Crystal & Symmetry & System & Theory & Remark & Result & observed \\
\hline
CdHgTe2 & R3m & - & PBEsol & doubtful: it includes the strain energy of another functional's geometry & formation energy -0.2 eV/atom & - \\
TiO2 (titanium dioxide) & P6222 & (11-20)-oriented surface, 6.7 Å thick film & r2SCAN & - & mean distance to the nearest neighbour 1.810 Å; distance between the film's outermost nuclei 4.418 Å; shortest distance between two atoms 1.802 Å & - \\
CoPtSi4 & P4/mmm & Zn-for-Co substitution, 1 in every 4 substituted & PBEsol & - & lattice constant a 3.932 Å; lattice constant c 5.662 Å; mean distance from the doped site to its 8 nearest neighbours 2.496 Å; change in volume per atom 3.706 % & - \\
InAl3Ga2N6 & Pm & - & PBE & - & volume 12 Å³/atom & - \\
TaPbSe2 & P-6m2 & - & PET-OMat-S (machine-learned potential) & - & volume 25 Å³/atom & volume = 23.96 Å³/atom (diffraction) \\
Nb2W3 & Fmmm & (010)-oriented surface, 9.1 Å thick film & r2SCAN & doubtful: it includes the strain energy of another functional's geometry & surface energy 3.0 J/m2 & - \\
Ge5SSeTe3 & Cm & (010)-oriented surface, 6.2 Å thick film & PET-OMAD-S (machine-learned potential) & - & surface energy 0.5 J/m2 & - \\
In3NPAs & P3m1 & Te substituting for As, 1 in 9 & RPBE & - & density of states within about 0.4 eV of the Fermi level 0.091 states/eV per atom & - \\